Simulation summary

[r²SCAN] ZrTi4N [No. 15]: V/N = 16 A^3/atom
[HSE06] Ruddlesden-Popper Ba3Zr2S7 [No. 139]: calculated band-gap energy = 1.3 eV [measured: Ba3Zr2S7 (P42/mnm): band gap = 1.28 eV (single crystal, 295 K, photoluminescence peak)]
[r2SCAN+rVV10] KLa2CuSe4 [No. 63]: total magnetic moment per atom = 0.0 μ_B/atom
[r2SCAN+rVV10] SrCaSn [No. 62], (210) face: γ_surf = 0.8 J m-2